First-principles data

Calculations on PtNi3Ge4 (Pmc2_1) (uniaxial strain ε = +4.5% along [100]) with LDA yield a unit-cell edge length a of 7.215 Å, a b-axis length of 5.720 Å, a unit cell dimension c of 5.319 Å, a density of 10.01 g cm⁻³, an avg. NN distance rNN of 2.342 Å and a distance from germanium to the closest atom in its first coordination shell of 2.314 Å.
Calculations on BaCuGaP2 (I-4m2) (+3.38% shear deformation between [100] and [001]) with PBE+D4 (remark: doubtful) yield a density of electronic states g(E) within roughly 0.2 eV on either side of the Fermi level of 0.090 states/eV per atom.
With PET-OMat-S (machine-learned potential), we obtain for VNbC (P2/m) a bulk modulus K of 205 GPa.
Calculations on NaBe4VO7 (P6_3mc) with r2SCAN yield a net magnetization of 0.00 μ_B/atom.
With PBEsol, we obtain for Li2MgZrO4 (I-4m2) (uniaxial strain ε = -0.8% along [001]) (remark: without LO-TO splitting) a highest optical phonon frequency at Γ of 544 1/cm.
Calculations on NaAsSe2 (R-3m) with PET-OMat-S (machine-learned potential) yield a C44 of 21.47 GPa, a polycrystalline Poisson's ratio ν (Hill average) of 0.252, a longitudinal sound speed in the polycrystalline material of 3.979 km/s, an aggregate shear-wave velocity VS of 2.292 km/s and a θD from elastic constants of 263.8 K.
Calculations on Ba2SnTiO6 (Pmm2) with PBE yield a formation energy of -2.63 eV per atom.
With PBEsol, we obtain for Pb4SnS4Te (R3m) (uniaxial strain ε = +1.5% along [010]) a unit cell dimension c of 51.37 Å, a density of 7.453 g cm⁻³, an avg. NN distance rNN of 2.947 Å, a distance from sulfur to the closest atom in its first coordination shell of 2.863 Å, a longest S–neighbour distance in the first coordination sphere of 2.984 Å and an average strain perpendicular to the loading direction of -0.503 %.
Calculations on HfWGeSiO8 (P-1) (with the lattice vectors of HfPbGeSiO8) with LDA yield a density of electronic states g(E) within roughly 0.4 eV on either side of the Fermi level of 0.227 states/eV per atom.
With PBE, we obtain for Ho3Sm5Fe2Au2 (F-43m) a cell volume per atom of 24.8 A^3/atom.
Calculations on rock-salt GeSe (Fm-3m) with r2SCAN yield a cell volume per atom of 22.2 A^3/atom. In the lab, GeSe (Pnma) shows a volume of 22.91 Å³/atom (diffraction).
With PBE, we obtain for CsFe12Zn (Fm-3c) a cell volume per atom of 14.6 A^3/atom.